| Compound | Space group | System | Method | Remark | Highest zone-center phonon frequency [cm⁻¹] | measured |
|---|---|---|---|---|---|---|
| MnRu₂Co₃ | C2/m | - | MACE-MPA-0 (machine-learned potential) | without LO-TO splitting | 231 | - |
| ZrTiTa₂Hf₄Ge₄ | Pmm2 | - | MACE-MPA-0 (machine-learned potential) | without LO-TO splitting | 226 | - |
| Fe₂Ni₃Pd₄ | C2/m | - | EAM (force field) | without LO-TO splitting | 243 | - |
| Lu₆AsS₄ | Cmcm | - | r²SCAN | without LO-TO splitting | 338 | - |
| NbCu₂Al | P6₃/mmc | - | PET-OMat-S (machine-learned potential) | without LO-TO splitting | 335 | - |
| Sr₂CdBi₂ | Cmc2₁ | - | r²SCAN | without LO-TO splitting | 144 | - |
| Pd₄AuCuSn₂ | Pmmm | -1.5% biaxial strain parallel to (001) | GGA-PBEsol | without LO-TO splitting | 212 | - |
| In₂Ga₃N₂Sb₃ | R3m | - | PET-MAD-S 1.6 (machine-learned potential) | without LO-TO splitting | 597 | - |
| CO2 | R-3c | at 2 GPa | rVV10 | without LO-TO splitting | 2324 | CO2 (alpha-CO2 (cubic), Pa-3): highest zone-centre phonon = 2344 cm⁻¹ (film, 65 K, infrared transmission spectroscopy) |
| Li₃Cu₇ | C2/m | - | PET-MAD-S 1.6 (machine-learned potential) | without LO-TO splitting | 468 | - |
| CaGaSn₄ | Immm | - | PET-OMat-S (machine-learned potential) | without LO-TO splitting | 151 | - |
| Hg3S2Te | P63mc | - | SevenNet-0 (machine-learned potential) | without LO-TO splitting | 248 | - |
| Ti₈GaC₄ | I4/m | - | PET-OMAD-S (machine-learned potential) | without LO-TO splitting | 684 | - |
| C₈H₁₈N₂O₄ | C2/m | pressure: 4.5 GPa | PET-OMat-S+D3(BJ) (machine-learned potential) | without LO-TO splitting | 3109 | - |
| BiHfZr₂N₄ | P2/m | - | HSE | without LO-TO splitting | 519 | - |
| MnAu3 | I4/mmm | - | GGA-PBEsol | not the ground state; without LO-TO splitting | 170 | - |